First-principles data

CrNiP4 (space group P21212) (non-spin-polarized) was studied in r2SCAN, where its volume equals 13.5 Å³ per atom.
MnFeO2(OH)2 (space group P1) was studied in r2SCAN+U+rVV10, where its volume equals 9.2 Å³ per atom.
ordered ZrI0.5Br1.5 (space group Pm) was studied in r2SCAN+rVV10, where its volume equals 26.8 Å³ per atom.
Experiment gives Ni3Se2 (R32) a volume of 15.21 Å³/atom (diffraction). Ni3Se2 (space group Ia-3d) was studied in r2SCAN, where its volume equals 15.2 Å³ per atom.
In the lab, Co2FeGa (Fm-3m) shows a volume of 11.80 Å³/atom (diffraction). Co2FeGa (space group Fm-3m) was studied in PBE, where its volume equals 11.7 Å³ per atom.
Within r2SCAN, RbMnF6 (space group P-1) is found to have a volume of 14.8 Å³ per atom.
Within r2SCAN, V3MoC4 (space group Pm-3m) is found to have a volume of 9.3 Å³ per atom.
When CsGdS2 (P63/mmc) is measured, the volume is 29.35 Å³/atom (293 K, diffraction). CsGdS2 (space group P63/mmc) was studied in PBE, where its volume equals 30.1 Å³ per atom.
Hf2Ti2Nb2Mo3 (space group I4/mmm) was studied in PBE, where its volume equals 17.9 Å³ per atom.
K2Pu3O10 (space group I4/mmm) was studied in r2SCAN, where its volume equals 15.1 Å³ per atom.
MgPd3O4 (space group P-43n) was studied in r2SCAN, where its volume equals 11.4 Å³ per atom.
Within rev-vdW-DF2, dicesium selenide (space group P-3m1) is found to have a volume of 47.3 Å³ per atom.
FeNiGe (space group F-43m) was studied in r2SCAN, where its volume equals 14.2 Å³ per atom.
Eu7Mn2S10 (space group R-3m) was studied in PBE, where its volume equals 25.4 Å³ per atom.
Within r2SCAN, technetium mononitride (space group P63/mmc) is found to have a volume of 9.6 Å³ per atom.
SrAgO2 (space group P4/mmm) was studied in r2SCAN, where its volume equals 14.8 Å³ per atom.
Within r2SCAN, ZrCu3Be2 (space group P6/mmm) is found to have a volume of 12.3 Å³ per atom.
Li2PbYbF6 (space group Fm-3m) was studied in HSE06, where its volume equals 11.2 Å³ per atom.
FeInF6 (space group R-3) was studied in r2SCAN+U, where its volume equals 13.6 Å³ per atom.
Within r2SCAN, RuOCl2F (space group P42/mnm) is found to have a volume of 20.7 Å³ per atom.
Within r2SCAN+rVV10, Mn2Fe6O11 (space group C2/m) is found to have a volume of 10.6 Å³ per atom.
LaAuO (space group Pnma) was studied in r2SCAN+rVV10, where its volume equals 19.1 Å³ per atom.
Within r2SCAN, Rb5Pd2Cl9 (space group C2/m) is found to have a volume of 29.7 Å³ per atom.
Within r2SCAN+U, Fe9Si3O16 (space group Pm) is found to have a volume of 10.2 Å³ per atom.
When SnO (P4/nmm) is measured, the volume is 18.13 Å³/atom (296 K, diffraction). Within PBE, SnO (space group Pbcm) is found to have a volume of 19.6 Å³ per atom.
LiCrVF6 (space group P312) was studied in PBE+U, where its volume equals 11.2 Å³ per atom.
Within r2SCAN, TiTaNb (space group Fmm2) is found to have a volume of 17.8 Å³ per atom.
CaCdC (space group F-43m) was studied in r2SCAN, where its volume equals 17.6 Å³ per atom.
Within PBEsol, CaCoSi (space group P4/nmm) is found to have a volume of 18.0 Å³ per atom.
In experiments on KHCO3 (P21/c), the volume is 12.78 Å³/atom (diffraction). Within PBE0, potassium acid carbonate (space group P21/c) is found to have a volume of 13.2 Å³ per atom.
Within r2SCAN, Fe4Rh3Pd (space group Im-3m) is found to have a volume of 13.6 Å³ per atom.
Within r2SCAN+rVV10, Pb2FeWO6 (space group P21/c) is found to have a volume of 12.6 Å³ per atom.